Task: estimate the DFT-PBE result for body-centered cubic Mo.
Answer: D(E) averaged from about 0.2 eV below to about 0.2 eV above EF 0.615 states/eV per atom, mean magnitude of the group velocity on the Fermi surface 8.055 10⁵ m/s, unscreened plasma energy averaged over polarisation directions 8.820 eV and mean ρ0 × λ over crystal directions 5.872 10⁻¹⁶ Ω m²
In experiments on it, the plasma energy is 7.46 eV (by Drude fit to optical constants). In experiments on Mo (Im-3m), the product of resistivity and mean free path is 6.2 10⁻¹⁶ Ω m² (film, 295 K, by Fuchs' model, Fuchs-Sondheimer fit of resistivity against thickness).

Q: What does DFT-PBEsol give for ordered InP₀.₅As₀.₅ (P-4m2)?
A: The energy relative to the P3m1 phase is -2.29 meV atom⁻¹.